Simulation summary

DFT-PBEsol predicts that MnPt2Co3 (C2/m) (+1.5% uniaxial strain along [010]) has a lattice constant a of 8.195 angstrom, a lattice constant b of 3.721 angstrom, a cell parameter along the c axis of 5.169 angstrom, a density ρ of 13.84 g cm⁻³, a mean nearest-neighbour (NN) spacing of 2.564 angstrom and a distance from manganese to the closest atom in its first coordination shell of 2.564 angstrom.

In the lab, CH3N3O2S (P-1) shows a = 5.624, b = 5.95, c = 7.633 Å (single crystal, 120 K, single-crystal X-ray diffraction, on the paper's own axes). HSE06+D3 predicts that CH3N3O2S (P-1, triclinic) (+2% axial strain in the [001] direction) has a lattice constant a of 5.711 angstrom, a lattice constant b of 5.874 angstrom, a cell parameter along the c axis of 7.824 angstrom, a density ρ of 1.752 g cm⁻³, a mean nearest-neighbour (NN) spacing of 1.210 angstrom and a distance from carbon to the closest atom in its first coordination shell of 1.088 angstrom.

DFT-PBEsol gives YAB (Al3YB4O12) (pressure: 8 GPa) an electron effective mass m* of 1.78 mₑ.

DFT-HSE06 predicts that Zn3S2Se (P-4m2, tetragonal) has a calculated smallest valence-to-conduction band gap at the same k-point of 2.873 eV and a median energy of optical excitations of 7.106 eV.